Simulation summary

formula	symmetry	case	experimental value	functional	remark	volume [Å³ per atom]
CdCu4Nb	F-43m, cubic	-	-	DFT-PBEsol	-	13.5
C40 tantalum digermanide	-	external pressure of 15 GPa	TaGe2 (P6222) at ambient pressure: volume 15.79 Å³/atom (diffraction)	DFT-r2SCAN	-	14.8
Ru5Si4Ti	P4/mmm, tetragonal	-	-	PET-OMat-S (machine-learned potential)	-	13.0
Ca2SSe2Sn	Imm2, orthorhombic	biaxial ε∥ = +2.25%, (001) plane	-	DFT-PBEsol	-	25.7
Au2MgTa	I4/mmm, tetragonal	-	-	DFT-PBEsol	-	17.3
InGa2Al3P6	P3m1	-	-	DFT-r2SCAN	-	21.3
LiNaRb2Se2	P-4m2, tetragonal	-	-	WC	-	28.6
CFSr	C2/m, monoclinic	-	-	DFT-r2SCAN	-	17.7
FeNiP	P4/nmm, tetragonal	-	-	DFT-r2SCAN	-	11.4
ZnCdCl4	P2221	-	-	DFT-PBEsol	doubtful: two programs disagree under PBEsol	28.3
scandium monoxide (ScO)	P63/mmc, hexagonal	-	-	optB86b-vdW	-	11.1
Al2In4P3Sb3	P3m1, trigonal	-	-	DFT-r2SCAN	-	28.4